Simulation summary

Crystal & Space group & System & Method & Remark & Result & observed \\
\hline
YSc$_{2}$N$_{3}$ & #71 & - & DFT-PBEsol & without LO-TO splitting & highest Γ-point phonon frequency 547 1/cm & - \\
MgGeSi2N4 & I-4 & at 8 GPa & DFT-PBEsol & - & volume per atom 10.8 Å3/atom & - \\
CsRbMnF$_{6}$ & #216 & - & DFT-PBEsol & - & magnetic moment 0.33 μB/atom & - \\
ordered HgS$_{0.5}$Se$_{0.5}$ & #115 & - & DFT-PBEsol & - & K$_{0}$ 55 GPa & - \\
ScIn$_{2}$GaO$_{6}$ & #146 & ε$_{biax}$ = +1.2% in the (0001) plane & DFT-PBE & - & calculated min. direct gap 2.327 eV & - \\
ordered Cd$_{0.5}$Mg$_{0.5}$ & #187 & - & DFT (LDA) & - & volume per atom 20.6 Å3/atom & Cd0.5Mg0.5 (Pmma): volume 21.31 Å³/atom (diffraction) \\
beta-MoSi2 & P6222 & - & DFT-PBEsol & - & a-axis length 4.576 Å; unit cell dimension c 6.570 Å; ρ 6.359 g/cm³; mean nearest-neighbor separation 2.553 Å & a = 4.605, c = 6.56 Å (CrSi2 type, low-temperature phase), density 6.29 g/cm³ (C40, hexagonal, X-ray) \\
FeCoAl$_{2}$As$_{2}$ & #166 & ε$_{biax}$ = +2% in the (11$\bar{2}$0) plane & DFT-PBE & - & magnetic moment 0.09 μB/atom & - \\
ReMoO6 & P4/nmm & -4.5% biaxial strain in the (001) plane & DFT-r2SCAN & doubtful & strain energy per atom 62.85 meV per atom & - \\
stishovite (silicon(IV) oxide) & - & - & DFT-r2SCAN & doubtful: it includes the strain energy of another functional's geometry & E$_{f}$ -2.92 eV per atom & formation enthalpy -874.4 kJ/mol (stishovite, 298 K) \\
SrHfP2 & R-3m & at 1 GPa & DFT-PBEsol & without LO-TO splitting & highest Γ-point phonon frequency 330 1/cm & - \\
K$_{4}$PbP$_{2}$ & #166 & - & PET-OMat-S (machine-learned potential) & - & G$_{VRH}$ 8.25 GPa; Hill-averaged Young's modulus 20.64 GPa; single-crystal elastic constant C11 25.84 GPa; single-crystal elastic constant C12 9.11 GPa; single-crystal elastic constant C13 6.25 GPa; single-crystal elastic constant C33 29.45 GPa & - \\
CsTlClBr & #99 & - & DFT-PBE & - & a-axis length 4.857 Å; unit cell dimension c 7.297 Å; ρ 4.367 g/cm³; mean nearest-neighbor separation 3.219 Å & - \\
Ba2ZrTiO6 & P4/mmm & at 8 GPa & rev-vdW-DF2 & doubtful & hole effective mass m$_{h}$* harmonically averaged over directions 1.151 mₑ & - \\
LuNi2Si2 & I4/mmm & - & DFT-PBEsol & - & density of states N(E) averaged over approximately E$_{F}$ ± 0.2 eV 0.590 states/eV per atom; direction-averaged ω$_{p}$ 5.179 eV; in-plane Drude plasma frequency 4.630 eV; intraband plasma frequency ω$_{p}$ (E ∥ c) 6.130 eV; direction-averaged resistivity scaling figure of merit (ρ$_{0λ}$) 9.361 10⁻¹⁶ Ω m²; in-plane ρλ product 11.17 10⁻¹⁶ Ω m² & - \\
Sb$_{10}$Se$_{3}$ & #166 & - & DFT (LDA) & - & density of states N(E) averaged over approximately E$_{F}$ ± 0.4 eV 0.188 states/eV per atom & - \\
SrMg2Al2 & Cm & - & DFT-PBE & - & E$_{f}$ -0.10 eV per atom & - \\
ordered In$_{0.5}$Ga$_{0.25}$Al$_{0.25}$N & #6 & - & DFT-PBE & - & a-axis length 5.470 Å; lattice parameter b 3.350 Å; unit cell dimension c 5.867 Å; ρ 5.905 g/cm³; mean nearest-neighbor separation 1.991 Å; ∠(a, c) of the conventional cell 90.08 deg & - \\
GeS (germanium(II) sulfide) & #160 & (0001) plane strained biaxially by -4.5%, remaining dimensions unchanged & RPBE & doubtful: it relaxed to a cell whose proportions differ from the given one's by over 8% & strain energy per atom 35.16 meV per atom; average in-plane stress (tensile positive) -5.968 GPa & - \\
YZrPt$_{2}$ & #38 & - & DFT-PBEsol & - & E$_{f}$ -1.10 eV per atom & - \\
ordered In$_{0.25}$Ga$_{0.75}$N & #156 & - & DFT-PBEsol & - & calculated min. direct gap 0.683 eV & In0.25Ga0.75N (alloy, wurtzite, P63mc): band gap 2.71 eV (film, spectroscopic ellipsometry) \\
BaPbHf$_{2}$O$_{6}$ & #38 & - & DFT-PBE & - & hole effective mass m$_{h}$* harmonically averaged over directions 1.614 mₑ & - \\
GaAlNAs & #156 & - & DFT-PBE & - & density of states N(E) averaged over approximately E$_{F}$ ± 0.2 eV 0.107 states/eV per atom & - \\
YScAlN$_{3}$ & #44 & +3.6% uniaxial strain parallel to [001] & DFT-r2SCAN & - & largest Y–ligand distance in the first coordination shell 2.436 Å; average transverse strain -0.743 % & - \\